Simulation summary

crystal	space group	system	method	remark	result	experiment
TiAu3	I4/mmm	(100) surface, 6.4 Å film	DFT-PBE	-	density of electronic states g(E) within roughly 0.2 eV on either side of the Fermi level 0.818 states/eV per atom; largest local magnetic moment (spin contribution) 0.000 μB	-
Ba2HfO4	I4/mmm	neutral interstitial copper, 35-atom cell, from the pure elements	DFT-PBEsol	-	defect formation energy 4.57 eV	-
As2GaIn5N4	P31m	-	DFT-PBEsol	-	theoretical energy of the lowest unoccupied state relative to the highest occupied state 0.000 eV	-
rhombohedral Sb	R-3m	(11-20) surface, 8.7 Å film	DFT-PBE	-	surface energy per unit area 0.32 J/m^2	-
AlInO3	R32	germanium on the indium site, 1 in 8	MACE-MPA-0+D3(BJ) (machine-learned potential)	-	substitutional energy 0.33 eV	-
Ti2TaAl3	Pmmm	-	MACE-MPA-0 (machine-learned potential)	without LO-TO splitting	ω_max(Γ) 292 cm^-1	-
CuPt-ordered AlAs2Ga	-	(11-20) face, 4.0 Å film	DFT-PBEsol	-	VBM depth below vacuum 5.45 eV	-
YScAl2N4	R-3m	(11-20) surface, 6.2 Å film	MACE-MPA-0+D3(BJ) (machine-learned potential)	-	surface energy per unit area 2.17 J/m^2	-
rock-salt yttrium monobismuthide	Fm-3m	(0 0 1) face, 15.6 Å film	DFT-PBEsol	-	density of electronic states g(E) within roughly 0.2 eV on either side of the Fermi level 0.138 states/eV per atom	-
Cd2S3TeZn2	P3m1	indium on the zinc site (next to 4 S), 25% In	PBEsol+D3(BJ)	-	theoretical energy of the lowest unoccupied state relative to the highest occupied state 0.000 eV	-
L12 Ag3Au	Pm-3m	(111) surface, 4.7 Å film	DFT-PBEsol	doubtful	density of electronic states g(E) within roughly 0.2 eV on either side of the Fermi level 0.274 states/eV per atom	-
Mo3Se2STe3	-	sheet	DFT-r2SCAN	doubtful	EA 3.56 eV	-
In2GaAl2As5	R3m	-	PET-OMAD-S+D3(BJ) (machine-learned potential)	-	E_form -0.22 eV/atom	-
Bh-ordered CoPt	-	(11-20) face, 8.0 Å film	DFT-PBEsol	-	vacuum work function 5.10 eV	-
K2PbSiTe4	C2/m	-	DFT-PBE	-	minimum nearest-neighbour distance 2.783 Å	-
Ag10NiPdSn4	Fmm2	-	DFT-PBEsol	-	V/N 17.4 A^3/atom	-
CuGeLa3Se7	P6_3	phosphorus on the selenium site (site 1 of 3), 1 in 14	PET-OMat-S (machine-learned potential)	-	substitutional energy 1.84 eV	-
VCrCl6	R3	sheet, 1 layer	rev-vdW-DF2	-	total magnetic moment per atom 0.62 μ_B/atom	-
magnesium indium selenide	R-3m	two-dimensional (2D) nanosheet, 2 layers	HSEsol	-	EA 4.66 eV	-
Mo3S4Te2	Cm	two-dimensional (2D) nanosheet, 1 layer	PBE+D3(BJ)	-	cleavage energy Ecl 0.60 J/m^2	-
HgSTeZn	R3m	-	DFT-PBE	-	a 4.309 Å; c lattice constant 20.91 Å	-
1T-TaS2	P-3m1	sheet, 3 layers	PBE+D3(BJ)	-	vacuum work function 5.09 eV	TaS2 (P-3m1): work function = 5.2 eV
hafnium zirconate	P2_1/m	neutral hafnium on the zirconium site, 24-atom cell	DFT-PBE	-	theoretical widest gap in the density of states around EF 4.401 eV; theoretical energy of the lowest unoccupied state relative to the highest occupied state 4.401 eV	-
GeMg2Se3	P-3m1	(11-20) face, 7.9 Å film	DFT-PBE	-	EA 3.64 eV	-